Computed values

crystal & symmetry & case & measured & method & remark & result \\
\hline
cubic Na$_{3}$SbSe$_{4}$ & - & (001) in-plane biaxial strain of -2.4% & unstrained Na3SbSe4 (I-43m): volume 26.38 Å³/atom (diffraction) & PBE & - & volume 26 Å³/atom \\
cubic CaRuO3 & Pm-3m & - & - & PBEsol & - & density of states within about 0.2 eV of the Fermi level 0.612 states/eV per atom; spin polarisation near the Fermi level 13.68 %; largest spin moment on one atom 0.954 μB \\
TaNb2C3 & I4/mmm & - & - & PBE & doubtful: it includes the strain energy of another functional's geometry & formation energy -0.7 eV/atom \\
Ge$_{3}$Si$_{5}$ & Cm, #8 & -1.5% uniaxial deformation along [100] & - & PBEsol & - & lattice constant a 12.74 Å; lattice constant b 3.912 Å; lattice constant c 6.768 Å; density 3.581 g/cm³; mean distance to the nearest neighbour 2.362 Å; shortest distance from Si to its first shell of neighbours 2.333 Å \\
GaAl$_{3}$As$_{4}$ & Amm2, #38 & - & - & PBEsol & - & formation energy -0.4 eV/atom \\
defect chalcopyrite CdGa$_{2}$Te$_{4}$ & - & (100) in-plane biaxial strain of -1% & - & PBEsol & - & hole mass (harmonic mean over directions) 0.188 m_e; energy relative to the unstrained cell 1.140 meV/atom; mean in-plane stress, positive in tension -0.524 GPa \\
Co2GeSi & Pmn21 & - & - & PBEsol & - & formation energy -0.4 eV/atom \\
SnCdSeTe & R3m, #160 & - & - & PET-OMAD-S (machine-learned potential) & without LO-TO splitting & highest zone-center phonon frequency 127 cm-1 \\